## PbBiSbTe4 in P21/m
r²SCANh results
calculated lowest direct bandgap: 1.000 eV

## Ge2SSe in R3m, no. 160
HSE06 results
calculated E_g: 0.7 eV
expt.: Ge2SSe (alloy, Pnma): band gap = 1.28 eV (optical absorption)

## Ni4Sn3Sb in C2/c, no. 15
SevenNet-l3i5 (machine-learned potential) results
volume: 17 Å³ per atom

## W2Co3PtNi2 in Pmm2, no. 25, uniaxially strained by +1.5% along [001]
N12 results
volume: 12 Å³ per atom

## Ca4VBi5O13 in Pm, no. 6
PBE+U results
net spin moment: 0.1 μ_B/atom

## B8 beryllium telluride, at 10 GPa
HSE06 results
volume: 17 Å³ per atom

## BaPtTeS6 in P312
rMGGAC results
m_h* (harmonic average over directions): 1.670 m_e

## Ag3PS4 in I-42m
GGA-PBEsol results
remark: without LO-TO splitting
top zone-centre optical mode: 477 cm-1

## krypton in P6_3/mmc, no. 194
PET-MAD-S 1.6+D3(BJ) (machine-learned potential) results
C11: 1.30 GPa
C12: 3.61 GPa
C13: 0.85 GPa
C33: 3.99 GPa
C44: 0.42 GPa

## Al3N2As in I-4m2, no. 119, under biaxial strain of +0.75% in the (001) plane
r²SCAN results
strain component in the direction normal to (001): -1.089 %

## monoclinic Ba2BiTaO6, +3% biaxial strain parallel to (010), zero out-of-plane strain
GGA-PBEsol results
remark: doubtful
m_h* (harmonic average over directions): 0.450 m_e

## theta-Al2Cu, uniaxially strained by -0.75% along [100]
r²SCAN results
electronic density of states near the Fermi level (within about 0.2 eV): 0.318 states/eV per atom
strain energy: 0.295 meV atom⁻¹
σ (uniaxial, tension positive): -1.092 GPa